At the PBE+D3(BJ) level, monoclinic aluminum chloride [C2/m] (+1.5% biaxial strain parallel to (001)) (remark: without LO-TO splitting) shows a highest Γ-point phonon frequency of 430 cm⁻¹.
According to GFN1-xTB (tight binding), orthorhombic Al$_{8}$As$_{7}$P [Pmm2] (remark: without LO-TO splitting) has a highest Γ-point phonon frequency of 407 cm⁻¹.
According to LDA, trigonal Zn$_{2}$STe [P3m1] (-1.5% biaxial strain parallel to (11$\bar{2}$0)) (remark: without LO-TO splitting) has a highest Γ-point phonon frequency of 323 cm⁻¹.
At the GGA-PBEsol level, ZnAl2 [P-3m1] (remark: without LO-TO splitting) shows a highest Γ-point phonon frequency of 276 cm⁻¹.
According to GGA-PBEsol, SbTaO4 [Cmmm] (remark: without LO-TO splitting) has a highest Γ-point phonon frequency of 719 cm⁻¹.
According to PET-OMat-S+D3(BJ) (machine-learned potential), chalcopyrite LiGaTe2 [I-42d] (remark: without LO-TO splitting) has a highest Γ-point phonon frequency of 343 cm⁻¹. In the lab, LiGaTe2 (I-42d) shows a highest zone-centre phonon of 340 cm⁻¹ (Raman and infrared spectra).
According to GFN1-xTB (tight binding), orthorhombic In$_{6}$NP$_{5}$ [C222] (remark: without LO-TO splitting) has a highest Γ-point phonon frequency of 387 cm⁻¹.
At the GFN1-xTB (tight binding) level, trigonal PbSi$_{7}$C$_{8}$ [P3m1] (at 20 GPa) (remark: without LO-TO splitting) shows a highest Γ-point phonon frequency of 995 cm⁻¹.
According to LDA, romarchite (tin monoxide) (+0.5% biaxial strain parallel to (001)) (remark: without LO-TO splitting) has a highest Γ-point phonon frequency of 464 cm⁻¹.
According to GGA-PBEsol, cubic scandium nitride [Fm$\bar{3}$m] (at 9 GPa) (remark: without LO-TO splitting) has a highest Γ-point phonon frequency of 340 cm⁻¹. Measurements on ScN (Fm-3m) find a highest zone-centre phonon of 340.7 cm⁻¹ (film, spectroscopic ellipsometry).
According to MACE-MPA-0 (machine-learned potential), tetragonal In$_{3}$PAs$_{2}$ [I$\bar{4}$m2] (remark: without LO-TO splitting) has a highest Γ-point phonon frequency of 293 cm⁻¹.
According to MACE-MPA-0 (machine-learned potential), KScSn2O6 [Amm2] (remark: without LO-TO splitting) has a highest Γ-point phonon frequency of 733 cm⁻¹.
According to PET-OMat-S (machine-learned potential), rhombohedral YGaN$_{2}$ [R$\bar{3}$m] (remark: without LO-TO splitting) has a highest Γ-point phonon frequency of 558 cm⁻¹.
According to MACE-MPA-0 (machine-learned potential), tetragonal CdPdO$_{2}$ [P4/mmm] (remark: without LO-TO splitting) has a highest Γ-point phonon frequency of 573 cm⁻¹.
According to PET-OMat-S (machine-learned potential), Hg4As2S [P4/mmm] (remark: without LO-TO splitting) has a highest Γ-point phonon frequency of 206 cm⁻¹.
According to GGA-PBE, NaCuTe [P4/nmm] (remark: without LO-TO splitting) has a highest Γ-point phonon frequency of 154 cm⁻¹.